Calculated properties

PBE0@PBE gives WSSe in P-6m2 (+0.8% biaxial strain in the (0001) plane) (remark: doubtful: the step to a band edge, which was taken from another method's bands, may not hold here) a calculated E_gap of 1.32 eV. Experiment gives WSSe (P3m1) an optical gap of 1.89 eV (film, 1 layer, 4 K, reflectance contrast and photoluminescence). GW (G0W0@PBE) gives BN in Fmm2 (+2.4% biaxial strain in the (010) plane, other dimensions held) a calculated E_gap of 4.72 eV. Experimentally, unstrained BN (phase not stated) has a band gap of 5.9 eV (298 K).